| Formula | Space group | System | Theory | Remark | Result | measured |
|---|---|---|---|---|---|---|
| trigonal Hg1 Mg1 Se3 Zn1 | P3m1 | neutral mercury antisite on the selenium site (Hg_Se) (next to 1 Mg and 3 Zn), simulation box of 24 atoms | mTASK | - | computed widest DOS gap near the Fermi level E_F 0.926 eV; computed energy gap between occupied and unoccupied states 0.000 eV | - |
| orthorhombic Br4 Ga1 Na1 | Pnma | neutral gallium antisite on the sodium site (Ga_Na), simulation box of 24 atoms | DD-RSH-CAM | - | computed widest DOS gap near the Fermi level E_F 5.715 eV; computed energy gap between occupied and unoccupied states 5.715 eV | - |
| SnGe9Si2 | P-4m2 | - | HSE06 | - | computed widest DOS gap near the Fermi level E_F 0.663 eV; computed energy gap between occupied and unoccupied states 0.663 eV | - |
| monoclinic Hg1 Mg2 Te3 | Cc | silver dopant on a magnesium site (Ag_Mg) (site 1 of 2), 25% Ag doping | revTPSS | - | computed widest DOS gap near the Fermi level E_F 1.062 eV; computed energy gap between occupied and unoccupied states 0.000 eV | - |
| monoclinic B2 Ba2 Cl1 O6 Y1 | P2_1/m | lutetium dopant on an yttrium site (Lu_Y), 1 in every 4 substituted | HSE06 | - | computed widest DOS gap near the Fermi level E_F 5.826 eV; computed energy gap between occupied and unoccupied states 5.826 eV | - |
| triclinic Al2 Fe3 Si3 | P-1 | - | PBEsol | - | computed widest DOS gap near the Fermi level E_F 0.222 eV; computed energy gap between occupied and unoccupied states 0.222 eV | band gap = 0.18 eV (polycrystal, Arrhenius plot of resistivity) |
| monoclinic Al2 Te3 | Cc | - | HSE06 | - | computed widest DOS gap near the Fermi level E_F 2.219 eV; computed energy gap between occupied and unoccupied states 2.219 eV | Al2 Te3 (phase not stated): band gap = 2.5 eV |
| triclinic F2 Nb1 S2 | P-1 | neutral niobium vacancy (V_Nb), simulation box of 30 atoms | HSE06+D3(BJ) | doubtful | computed widest DOS gap near the Fermi level E_F 1.161 eV | - |
| wakefieldite (YVO4) | - | lutetium dopant on an yttrium site (Lu_Y), 1 in every 6 substituted | HSE06 | - | computed widest DOS gap near the Fermi level E_F 4.588 eV; computed energy gap between occupied and unoccupied states 4.588 eV | undoped YVO4 (I41/amd): band gap = 3.8 eV |
| tetradymite (Bi2Te2S) | R-3m | - | HSE06+D3(BJ) | - | computed widest DOS gap near the Fermi level E_F 0.546 eV; computed energy gap between occupied and unoccupied states 0.546 eV | band gap = 0.22 eV (polycrystal, from the Seebeck coefficient against temperature) |
| orthorhombic P2 Pd1 Rb2 | Cmcm | neutral phosphorus antisite on the palladium site (P_Pd), simulation box of 30 atoms | PBEsol | doubtful: the moment doesn't fit the electron count, so bands are partly filled on this k-mesh | computed widest DOS gap near the Fermi level E_F 0.558 eV; computed energy gap between occupied and unoccupied states 0.000 eV | - |
| SnSi5C6 | P-4m2 | - | PBE0 | - | computed widest DOS gap near the Fermi level E_F 2.646 eV; computed energy gap between occupied and unoccupied states 2.646 eV | - |
| Ca2ZrSnN4 | P2/m | neutral Ca vacancy (site 1 of 2), 32-atom cell | HISS | - | computed widest DOS gap near the Fermi level E_F 1.397 eV; computed energy gap between occupied and unoccupied states 0.754 eV; total spin magnetic moment of the cell 2 μ_B; maximum site-projected spin moment 0.446 μ_B | - |
| trigonal Cu2 Ge1 S4 Sr1 | P3_221 | neutral interstitial sulfur (S_i), simulation box of 24 atoms | HSE06 | - | computed widest DOS gap near the Fermi level E_F 1.221 eV; computed energy gap between occupied and unoccupied states 0.477 eV | undoped Cu2 Ge1 S4 Sr1 (trigonal): band gap = 2.8 eV |
| monoclinic Al1 Nb1 O5 Sr1 | C2/c | neutral aluminum vacancy (V_Al), simulation box of 32 atoms | HSE06 | - | computed widest DOS gap near the Fermi level E_F 1.445 eV; computed energy gap between occupied and unoccupied states 1.315 eV; total spin magnetic moment of the cell 1 μ_B; maximum site-projected spin moment 0.798 μ_B | - |
| tetragonal Ga2 S1 Si1 | I-42d | germanium dopant on a gallium site (Ge_Ga), 1 in every 20 substituted | HSE06 | - | computed widest DOS gap near the Fermi level E_F 0.843 eV; computed energy gap between occupied and unoccupied states 0.667 eV; total spin magnetic moment of the cell 1 μ_B; maximum site-projected spin moment 0.218 μ_B | - |